crystal, symmetry, functional, remark, formation enthalpy [eV per atom], measured
trigonal WTaSi, P3m1, PET-MAD-S 1.6 (machine-learned potential), -, 0.2, -
Nb2TaRu3, P4/mmm, vdW-DF-cx, -, -0.2, -
orthorhombic Pd₄CaSrP₄, Cmmm, AM05, -, -0.9, -
tetragonal Al₂PSb, P4̄m2, GGA-PBEsol, -, -0.3, -
trigonal Ti₂HfC₃, P3̄m1, GGA-PBE, doubtful: it includes the strain energy of another functional's geometry, -0.9, -
hexagonal HfMoTiC, P6₃mc, DFT-LDA, doubtful: it includes the strain energy of another functional's geometry, -0.3, -
tetragonal BiMgK, P4/nmm, r²SCAN, -, -0.6, -
cubic InAl₃Sb₄, P4̄3m, DFT-LDA, -, -0.1, -
tetragonal GaAlNa, P4/nmm, GGA-PBEsol, -, -0.1, -
tetragonal Mo₂CaAs₂, I4/mmm, vdW-DF, -, -0.4, -
rhombohedral MgCdS₂, R3m, r²SCAN, doubtful: it includes the strain energy of another functional's geometry, -1.2, -
tetragonal Nb₂HfN₃, I4/mmm, DFT-LDA, -, -1.7, -
chlorargyrite (AgCl), -, PBE+D3(BJ), -, -0.6, formation enthalpy -127.1 kJ/mol (298 K)
orthorhombic Li₂K₂TeS, Imma, WC, -, -1.2, -
orthorhombic InGaSb₂, C222, MS2, -, 0.0, -
RuZr3N4, I4/mmm, GGA-PBEsol, -, -1.3, -
rhombohedral GaY₂ScN₄, R3̄m, AM05, doubtful: it includes the strain energy of another functional's geometry, -1.6, -
tetragonal VTiC₂, P4/mmm, DFT-LDA, -, -0.7, -
cubic AgMo₃, Pm3̄n, MACE-MPA-0 (machine-learned potential), -, 0.4, -
Ni3N, P6322, GGA-PBEsol, -, 0.0, -
trigonal NbHf₂CN₂, P3m1, GGA-PBEsol, -, -1.4, -
tetragonal GeSiC₂, P4̄m2, r²SCAN, -, 0.0, -
rock-salt ScSb, -, GGA-PBEsol, -, -1.0, "formation enthalpy -224 kJ/mol (298 K, direct synthesis calorimetry)"
tetragonal AuHf₂, I4/mmm, r²SCAN, -, -0.5, -
hexagonal Ti₂CS, P6₃/mmc, GGA-PBE, doubtful: it includes the strain energy of another functional's geometry, -1.3, -
TiWC, P3m1, GGA-PBEsol, -, -0.5, -
MgBe7, P-6m2, r²SCAN+D4, doubtful: it includes the strain energy of another functional's geometry, 0.3, -
trigonal SnPbMgSe₃, P3m1, GGA-PBEsol, -, -0.7, -
B2 RuAl, Pm-3m, GGA-PBEsol, -, -0.6, formation enthalpy -120 kJ/mol
trigonal AlTi, P3̄m1, SevenNet-l3i5 (machine-learned potential), -, -0.2, AlTi (P4/mmm): formation enthalpy -17.4 kcal/mol (298 K)
Ti2VCN2, I4/mmm, PET-MAD-S 1.6 (machine-learned potential), -, -1.5, -
B2 LuAu, Pm-3m, GGA-PBEsol, -, -0.9, -